When pyrite-type PtSb2 (Pa-3) is calculated with r2SCANh, the calculated direct band gap is 0.49 eV, the mass per unit volume is 10.72 g/cm3 and the decomposition energy ΔE_d (compound minus competing phases) is -209 meV/atom. Measurements on it find a smallest direct gap of 0.4 eV and a density of 10.91 g/cm³ (geversite, pyrite type).
When Ca5BC4Cl3 (Cmcm) is calculated with HSE06, the calculated direct band gap is 1.76 eV.
When monoclinic LiNb3O8 (P21/c) is calculated with HSE06, the calculated direct band gap is 4.78 eV, the mass per unit volume is 5.00 g/cm3 and the decomposition energy ΔE_d (compound minus competing phases) is -2 meV/atom. Experiment gives it a band gap of 3.71 eV (powder, diffuse reflectance).
We ran HSE06 on hexagonal Ba3Rh(CN)3 (P63/m) and found that its calculated direct band gap is 1.58 eV and its calculated band gap with SOC is 0.98 eV.
We ran HSE06 on monoclinic AgAlTeS (Cc) and found that its calculated direct band gap is 2.40 eV and its calculated band gap with SOC is 2.33 eV.
When monoclinic BiIn3S6 (P21/m) is calculated with HSE06, the calculated direct band gap is 2.38 eV and the calculated band gap with SOC is 1.97 eV.
When tetragonal LiCd2InTe4 (I-42m) is calculated with HSE06+D3, the calculated direct band gap is 2.14 eV, the calculated band gap with SOC is 1.83 eV, the mass per unit volume is 5.54 g/cm3 and the decomposition energy ΔE_d (compound minus competing phases) is -1 meV/atom.
We ran HSE06 on tetragonal BaCaZr2O6 (I4mm) and found that its calculated direct band gap is 4.87 eV.
We ran HSE06 on monoclinic Cd4SiS6 (Cc) and found that its calculated direct band gap is 2.58 eV and its calculated band gap with SOC is 2.58 eV. As measured, Cd4SiS6 (Cc) has a band gap of 2.75 eV (monoclinic).
When monoclinic Ag2ZnSnSeS3 (Cm) is calculated with r2SCANh, the calculated direct band gap is 1.13 eV, the mass per unit volume is 5.04 g/cm3 and the decomposition energy ΔE_d (compound minus competing phases) is 23 meV/atom.
When tetragonal Zn5TeSe4 (I-4m2) is calculated with HSE06, the calculated direct band gap is 2.07 eV and the calculated band gap with SOC is 1.84 eV.
When cubic In2V2O7 (Fd-3m) is calculated with r2SCAN+U, the calculated direct band gap is 1.08 eV.
We ran HSE06 on monoclinic Ca2Fe7O11 (C2/m) and found that its calculated direct band gap is 1.05 eV.
We ran r2SCAN+D4 on rhombohedral Tb2CBr2 (R-3m) (remark: 4f levels left out) and found that its calculated direct band gap is 1.06 eV.
When orthorhombic ZnAlON (Pmn21) is calculated with HSE06, the calculated direct band gap is 3.64 eV.
When orthorhombic GdYGa2O6 (Pmc21) is calculated with HSE06, the calculated direct band gap is 5.76 eV and the calculated band gap with SOC is 5.76 eV.
We ran HSE06 on Cu2MnSiSe4 (Pmn21) and found that its calculated direct band gap is 2.14 eV.
We ran r2SCAN+rVV10 on rhombohedral SnGe3Te4 (R3m) and found that its calculated direct band gap is 0.10 eV.
We ran HSE06 on Ga2Si2O7 (C2/c) and found that its calculated direct band gap is 6.06 eV.
We ran HSEsol on tetragonal Sr2GaSbO6 (I4/m) and found that its calculated direct band gap is 3.55 eV, its calculated band gap with SOC is 3.55 eV, its mass per unit volume is 6.48 g/cm3 and its decomposition energy ΔE_d (compound minus competing phases) is -16 meV/atom. Experiment gives it a band gap of 3.52 eV (powder, 295 K, diffuse reflectance) and a density of 6.22 g/cm³ (tetragonal).
We ran HSE06 on tetragonal Ag2BeGeSe4 (I-4) and found that its calculated direct band gap is 1.73 eV and its calculated band gap with SOC is 1.67 eV.
When tetragonal Ir4Ge5 (P-4c2) is calculated with HSE06, the calculated direct band gap is 0.48 eV and the calculated band gap with SOC is 0.41 eV.
We ran HSE06 on Y2Te3 (Fddd) and found that its calculated direct band gap is 1.19 eV and its calculated band gap with SOC is 0.86 eV.
We ran HSE06 on orthorhombic Lu2Te3 (Fddd) and found that its calculated direct band gap is 1.10 eV and its calculated band gap with SOC is 0.74 eV.